DFT results

AlSiO3 (space group P-31m), +1.5% biaxial strain in the (0001) plane, other dimensions held
functional: DFT-PBEsol
harmonic mean of the directional hole effective masses: 0.806 m0
strain-induced change in total energy: 6.267 meV/atom
average in-plane normal stress (+ tensile, − compressive): 6.414 GPa

GdSH (space group P4/nmm, No. 129)
functional: DFT-PBEsol
net magnetization: 2.33 Bohr magnetons per atom

ZrVCu2Si4 (space group P4mm, No. 99)
functional: DFT-r2SCAN
mean atomic volume: 14.0 Å3/atom

W2VS4Se2 (space group P3m1, No. 156), spins alternating (10-10) planes
functional: HSE06+D3(BJ)
largest on-site spin moment: 0.609 μ_B

cubic Mn3Ga (space group Fm-3m), +3% biaxial strain in the (111) plane, other dimensions held
functional: DFT-PBEsol
avg. NN distance rNN: 2.468 Å
shortest Ga nearest-neighbour distance: 2.478 Å
longest Ga–neighbour distance in the first coordination sphere: 2.535 Å

BaAsP2 (space group P-1, No. 2)
functional: DFT-HSE06
unit cell dimension a: 4.847 Å
cell parameter along the b axis: 7.055 Å
unit-cell parameter c: 7.097 Å
mass density: 4.417 g/cm³
avg. NN distance rNN: 2.469 Å

NbCo2 (space group P6_3/mmc, No. 194)
functional: WC
calculated bandgap energy: 0.00 eV
experiment: NbCo2 (MgCu2 type, Fd-3m): band gap 0 eV (a metal, no gap)

TiC (space group Cmmm)
functional: DFT-HSE06
mean atomic volume: 10.5 Å3/atom
experiment: TiC (Fm-3m): volume 10.13 Å³/atom (diffraction)